First-principles data

Calculations on Y4NiSn8 (#25) with GGA-PBE yield a volume of 25.2 Å³ per atom.
Calculations on IrCo2NiAl4 (#47) (-2.25% (001) biaxial strain) with r²SCAN (remark: doubtful) yield a volume of 11.8 Å³ per atom.
With rev-vdW-DF2, we obtain for Pb2SnO3 (#11) (-1.2% strain applied along the [100] axis) a volume of 19.5 Å³ per atom.
With GGA-PBEsol, we obtain for B2 W0.5Mo0.5 a volume of 15.5 Å³ per atom.
In experiments on unstrained Nb3Rh (Pm-3n), the volume is 16.73 Å³/atom (diffraction). With PET-OMAD-S (machine-learned potential), we obtain for Nb3Rh (Pm-3n) (+1.5% uniaxial strain along [110]) a volume of 16.8 Å³ per atom.
With PBE+D3(BJ), we obtain for PbCdSe2 (#187) a volume of 33.6 Å³ per atom.
Calculations on CaIn2 (#194) with PET-OMat-S (machine-learned potential) yield a volume of 27.8 Å³ per atom.
Calculations on ordered GaAs0.5Sb0.5 (#156) with PET-MAD-S 1.6 (machine-learned potential) yield a volume of 25.9 Å³ per atom.